ferberite (FeWO4) (P2/c) | HSE06+D3 (remark: D3 may have made this false) | formation energy: -2.01 eV/atom [experiment: formation enthalpy = -1155 kJ/mol (powder, 298.15 K)]
VKO₃ (Pbcm, orthorhombic) | HSEsol | formation energy: -2.44 eV/atom [experiment: formation enthalpy = -1170 kJ/mol (orthorhombic)]